Crystal; Symmetry; Case; Theory; Remark; Calculated Eg [eV]; observed
ordered Y2S0.5Te2.5; C2/m, no. 12; lattice fixed to that of Sc4STe5; HSE06; -; 0.00; -
Ag3Au4Pd; I4/mmm, no. 139; -; v2-sregTM; -; 0.00; -
Cd6SnS3Se4; R3m, no. 160; -; GGA-PBEsol; -; 0.00; -
W (wolfram); Fm-3m, no. 225; -; GW (G₀W₀@PBEsol); -; 0.00; W (Im-3m): band gap 0 eV (a metal, no gap)
HHgOF; Pmn21, no. 31; -; QSGW; -; 3.24; -
Al4Ni2AgIr; I4mm, no. 107; -; HSE06; -; 0.00; -
C2H6N10S2; P-1, no. 2; -; optB86b-vdW; -; 2.26; -
orthorhombic silicon(IV) sulfide; -; +2% uniaxial strain parallel to [001]; r²SCAN; -; 3.32; -
SrAl2O4 (strontium monoaluminate); P21, no. 4; -1.5% biaxial strain in (010), no Poisson relaxation; HSE06; -; 6.13; unstrained SrAl2O4 (P21): band gap 6.5 eV
Fe2Si; P-3m1; no spin; HSE06; doubtful; 1.26; -
ordered LaNiSn0.5Si0.5As; P4mm, no. 99; +1% biaxial strain in (001), no Poisson relaxation; HSE06; -; 0.00; -
CuAl2-type iron digermanide; -; -0.75% uniaxial strain parallel to [001]; GGA-PBEsol; -; 0.00; unstrained FeGe2 (I4/mcm): band gap 0 eV (metallic, no gap)
Ni4VHf3; P4/mmm, no. 123; -; HSEsol; -; 0.00; -
coesite (silicon(IV) oxide); C2/c, no. 15; under biaxial strain of +1.6% in the (010) plane; DSH; -; 10.02; unstrained SiO2 (amorphous): band gap 8.9 eV (approximate)
ordered Mg0.25Cd0.5Zn0.25Te; R3m, no. 160; -; HSE06; -; 1.74; -
NiNd2O4; I4/mmm, no. 139; -; HSE06; doubtful: the run may have ended in a false, metastable or unconverged electronic or spin state; 0.00; -